With r2SCAN+SOC, we obtain for Sn<sub>2</sub>Ag<sub>6</sub>Ca (space group No. 123) a formation energy per atom of -0.14 eV atom⁻¹.
With PET-OMat-S (machine-learned potential), we obtain for Mo<sub>3</sub>Nb<sub>5</sub> (space group No. 123) a volume per atom of 17.3 Å³/atom.
With SevenNet-l3i5 (machine-learned potential), we obtain for AuPd<sub>2</sub>Te<sub>6</sub> (space group No. 162) (ordering with P-31m symmetry, 33% of pairs unlike) a formation energy per atom of -0.26 eV atom⁻¹.
With MACE-MPA-0 (machine-learned potential), we obtain for SnU (space group No. 166) a G<sub>H</sub> of 40.00 GPa, a VRH-averaged elastic modulus E of 104.7 GPa, a Hill-averaged Poisson ratio of 0.309, a polycrystalline longitudinal sound velocity of 3.412 km s⁻¹, a shear sound speed (polycrystalline) of 1.795 km s⁻¹ and a Debye temperature from elastic constants of 207.6 K.
Calculations on CdZnCaSeO<sub>6</sub> (space group No. 146) with MACE-MPA-0 (machine-learned potential) (remark: doubtful: the cells may differ in a second way, such as a distortion that only some of them made, so their differences needn't come from the stated change) yield a volume per atom of 12.0 Å³/atom.
Calculations on CuZn<sub>7</sub>O<sub>8</sub> (space group No. 123) (ε<sub>biax</sub> = -2% in the (110) plane) with r²SCAN yield a volume per atom of 9.5 Å³/atom.
With HSE06+D3(BJ), we obtain for α-SnO (space group No. 129) (shear strain of +3.6% between the [001] and [110] directions) a calculated band-gap energy of 0.33 eV. Measurements on unstrained SnO (P4/nmm) find a band gap of 0.7 eV.
With PBEsol, we obtain for Bi<sub>4</sub>CrTe<sub>7</sub> (space group No. 12) a DOS within ~0.4 eV of E<sub>F</sub> of 0.279 states/eV per atom, a spin polarisation of the electronic states near the Fermi level of 48.59 % and a highest spin moment of any atom of 3.512 μ_B.